{"formula": "PdAu8", "case": "(110) film, about 12 Å thick ({100} on the underlying cubic axes), with Cu for the outermost Au", "xc": "r²SCAN", "work function Φ [eV]": 4.3}
{"formula": "Sc3Te4", "sg": "C2/m", "case": "(110) surface, 3.9 Å film", "xc": "HSE12", "work function Φ [eV]": 3.8}
{"formula": "InSnSb (indium tin antimonide)", "sg": "P3m1, trigonal", "case": "(11-20) facet, slab thickness = 4.3 Å", "xc": "r2SCAN+SOC", "work function Φ [eV]": 4.3}
{"formula": "AgPS", "sg": "Pnma, orthorhombic", "case": "(100) facet, slab thickness = 17.7 Å", "xc": "LDA", "work function Φ [eV]": 4.8}
{"formula": "intermetallic Ta5Fe", "sg": "P4/mmm, tetragonal", "case": "(110) facet, slab thickness = 9.0 Å", "xc": "r²SCAN", "remark": "doubtful", "work function Φ [eV]": 4.7}
{"formula": "intermetallic VPd2Zn", "sg": "P4/mmm, tetragonal", "case": "(110) facet, slab thickness = 5.8 Å", "xc": "r²SCAN", "work function Φ [eV]": 4.6}
{"formula": "CoNiSi4", "sg": "Pmmn", "case": "(100) surface, 7.5 Å film", "xc": "r²SCAN", "work function Φ [eV]": 5.1}
{"formula": "vanadium diselenide (VSe2)", "sg": "P63/mmc, hexagonal", "case": "nanosheet, 4-layer slab", "xc": "LDA", "remark": "doubtful", "work function Φ [eV]": 5.9, "lab value": "VSe2 (P-3m1): work function 5 eV (film, 1 layer, 300 K, synchrotron photoemission)"}
{"formula": "BaCa6", "sg": "R-3", "case": "(10-10) surface, 9.5 Å film", "xc": "MS-PBEl", "work function Φ [eV]": 2.6}
{"formula": "intermetallic MnNi5", "sg": "Cmmm, orthorhombic", "case": "(010) facet, slab thickness = 20.9 Å", "xc": "PBEsol", "work function Φ [eV]": 4.9}
{"formula": "intermetallic AgIn5", "case": "slab cut parallel to the (010) plane, roughly 13 Å in thickness, outermost In sites occupied by Ga", "xc": "HSE06", "remark": "doubtful", "work function Φ [eV]": 4.5}
{"formula": "ScCu3Ga2", "sg": "P63/mmc", "case": "(10-10) surface, 7.2 Å film", "xc": "HSE06", "work function Φ [eV]": 4.3}
{"formula": "intermetallic Hf5Ru4Co", "sg": "P4/mmm, tetragonal", "case": "(110) facet, slab thickness = 9.1 Å", "xc": "r2SCAN+rVV10", "work function Φ [eV]": 4.5}
{"formula": "potassium hexafluoroplatinate(V) (KPtF6)", "sg": "R-3, rhombohedral", "case": "(11-20) facet, slab thickness = 3.7 Å", "xc": "PBEsol", "work function Φ [eV]": 8.0}
{"formula": "intermetallic TaNbVW", "case": "slab cut parallel to the (110) plane, roughly 11 Å in thickness, outermost Nb sites occupied by Hf", "xc": "HSE12s", "work function Φ [eV]": 4.7}
{"formula": "intermetallic TiNi2", "sg": "P63/mmc, hexagonal", "case": "(10-10) facet, slab thickness = 12.2 Å", "xc": "LDA", "work function Φ [eV]": 4.2}
{"formula": "Tc2P3 (technetium phosphide)", "case": "slab cut parallel to the (100) plane, ~10 Å thick", "xc": "r²SCAN", "work function Φ [eV]": 5.2}
{"formula": "intermetallic ThNiAl", "sg": "P-62m, hexagonal", "case": "(10-10) facet, slab thickness = 18.0 Å", "xc": "HISS+SOC", "work function Φ [eV]": 3.0}
{"formula": "RhPdAs (rhodium palladium arsenide)", "sg": "P4/nmm, tetragonal", "case": "(100) facet, slab thickness = 9.6 Å", "xc": "r2SCAN+D3(BJ)-ATM", "work function Φ [eV]": 4.8}
{"formula": "MnGaGe (manganese gallium germanide)", "sg": "I4/mmm, tetragonal", "case": "(001) facet, slab thickness = 5.7 Å", "xc": "HSE06", "remark": "doubtful", "work function Φ [eV]": 4.9}
{"formula": "MoVTe4 (molybdenum vanadium telluride)", "sg": "Cm, monoclinic", "case": "nanosheet, 1L", "xc": "HISS+SOC", "work function Φ [eV]": 5.1}
{"formula": "MoVS4 (molybdenum vanadium sulfide)", "case": "neutral vanadium antisite on the molybdenum site in a sheet, 36-atom host supercell", "xc": "WC", "work function Φ [eV]": 6.1}
{"formula": "MoNiSi", "sg": "Pnma", "case": "(100) surface, 11.9 Å film", "xc": "HSE06", "work function Φ [eV]": 4.8}
{"formula": "intermetallic Pt5Al", "sg": "P4/mmm, tetragonal", "case": "(110) facet, slab thickness = 3.9 Å", "xc": "r2SCAN+SOC", "work function Φ [eV]": 5.4}